crystal, symmetry, system, measured, functional, remark, result
zinc-blende ZnS, F-43m, at 2 GPa, "ZnS (sphalerite, F-43m) at ambient pressure: band gap 3.6 eV", HSE06@PBE, -, calculated band gap 3.29 eV
ZrO2, Pca21, -0.8% uniaxial strain along [001], "unstrained ZrO2 (monoclinic, P21/c): smallest direct gap 5.3 eV (electron energy loss spectroscopy)", r2SCAN0, -, calculated smallest direct gap 6.789 eV
HfCrN2, P-6m2, on the lattice of HfTiN2, -, HSE, -, net magnetic moment 0.54 μB/atom
orthorhombic Se4SnTi, "Pmn21, #31", -, -, GGA-PBEsol, -, calculated band gap 0.00 eV
CuRhO2, R-3m, at 6 GPa, "CuRhO2 (R-3m): optical gap 1.9 eV (roughly, at an unstated temperature, by diffuse reflectance, on a powder)", GGA-PBE, -, calculated band gap 0.00 eV
orthorhombic Si4TiVZr2, "Pmm2, #25", -, -, LAK, doubtful: it includes the strain energy of another functional's geometry, formation energy -0.44 eV/atom
tetragonal Al4Ba, "I4/mmm, #139", P = 2 GPa, -, PET-MAD-S 1.6 (machine-learned potential), -, volume 22.8 Å³/atom
trigonal MoNbSSe3, "P3m1, #156", -, -, GFN1-xTB (tight binding), -, density of states at the Fermi level 1.061 states/eV per atom
SnHfO4, P-421m, -, -, GLLB-SC, -, mean electron effective mass 0.44 m_e
Zr3Cl4F2, -, "sheet, -0.75% uniaxial strain in its plane, at right angles to a shortest lattice vector", -, HSE06@PBE, -, calculated band gap 1.66 eV
orthorhombic GeIrNiSi, "Pmn21, #31", -, -, GGA-PBEsol, -, volume 13.8 Å³/atom
MgGdNi4, F-43m, -, -, GGA-PBEsol, -, formation energy -0.38 eV/atom
InBiSb4Se6Te3, -, "sheet, +2.4% biaxial strain in its plane", -, GGA-PBEsol, doubtful, electron affinity 4.91 eV
Ti5CoSb2, I4/mcm, -1.5% biaxial strain in the (100) plane, -, GGA-PBE, -, volume 17.1 Å³/atom
TiS2, P-3m1, +2.4% biaxial strain in the (0001) plane, -, DFT-LDA, -, "mean Fermi velocity 3.266 10⁵ m/s; energy relative to the unstrained cell 11.51 meV/atom; mean in-plane stress, positive in tension 4.285 GPa"
rhombohedral aluminum phosphide, "R-3m, #166", -, -, SevenNet-0 (machine-learned potential), -, volume 21.7 Å³/atom